DFT results

compound, space group, system, method, remark, result, observed
LiTaO3, C2/c, -, MACE-MPA-0 (machine-learned potential), -, formation enthalpy -2.83 eV/atom, "LiTaO3 (rhombohedral, R3c): formation enthalpy = -1416 kJ/mol (powder, 298 K, oxide melt solution calorimetry with thermochemical cycle)"
LaAgOS, P3m1, -, LAK, -, theoretical E_gap 0.33 eV, -
B1 LiCl, -, at p = 6 GPa, mBJ, doubtful, directionally averaged hole effective mass (harmonic mean) 1.259 m0, -
HfZr2SiO8, C222, on the lattice of HfZr2TiO8, GGA-PBEsol, -, theoretical E_gap 3.39 eV, -
rhombohedral BaTiO3, -, -, GGA-PBEsol, -, lowest ω_opt(Γ) (< 0 if imaginary) 171.2 1/cm; average electronic part of the relative permittivity 5.974; mean long-wavelength refractive index 2.444; double refraction (ne − no) -0.101, "BaTiO3 (P4mm): electronic permittivity = 5.76 (approximate, square of visible refractive index 2.4), refractive index = 2.4 (average index), size of the birefringence = 0.097 (single crystal, at 450 nm)"
ordered CdTe0.25Se0.75, P-43m, keeping the Hg4TeSe3 lattice, GGA-PBEsol, -, theoretical E_gap 0.37 eV, -
Sr2ZrIrO6, P4/mmm, -, SevenNet-0 (machine-learned potential), -, V/N 13.8 Å3/atom, -
TiTaSi4, Amm2, +1% uniaxial strain along [010], GGA-PBEsol, -, longest center-to-vertex distance in the Ta coordination polyhedron 2.926 Å; average strain perpendicular to the loading direction -0.330 %, -
InP, P-6m2, -, GFN1-xTB (tight binding), -, bulk modulus K 88 GPa, "InP (zincblende, F-43m): bulk modulus = 71.1 GPa (single crystal, 300 K, from measured elastic constants, ultrasonic wave velocities)"
CdZnNbVO7, P1, -, GGA-PBEsol, -, electron effective mass m* 1.77 m0, -
Cd3Hg3Zn2Se8, Cmm2, biaxially strained by +0.8% in the (001) plane, PET-OMat-S (machine-learned potential), -, V/N 28.7 Å3/atom, -
cubic perovskite SrHfO3, -, -, GLLB-SC, -, electron effective mass m* 0.58 m0, -
KLaTi2O6, P4/mmm, -, GGA-PBEsol, -, theoretical E_gap 1.82 eV, -
ordered Al0.2Sc0.8N, I4/m, uniaxial strain ∥ [001]: +0.75%, GGA-PBEsol, -, average strain perpendicular to the loading direction -0.159 %, -
NaPt3C, P6/mmm, -, WC, -, theoretical E_gap 0.00 eV, -
B8N7P, Pm, -, GGA-PBE, doubtful: it includes the strain energy of another functional's geometry, formation enthalpy -1.04 eV/atom, -